{"compound": "monoclinic Cu2GeS3", "method": "vdW-DF3-opt2", "volume [Å³ per atom]": 18.5}
{"compound": "EuGa2Se4", "space_group": "Fddd", "lab value": "volume = 26.18 Å³/atom (diffraction)", "method": "r²SCANh", "volume [Å³ per atom]": 26.6}
{"compound": "RbCuZrSe3", "space_group": "Cmcm", "method": "PBE", "volume [Å³ per atom]": 26.2}
{"compound": "Zr2Co", "space_group": "I4/mcm", "lab value": "volume = 18.62 Å³/atom (diffraction)", "method": "LDA", "volume [Å³ per atom]": 17.1}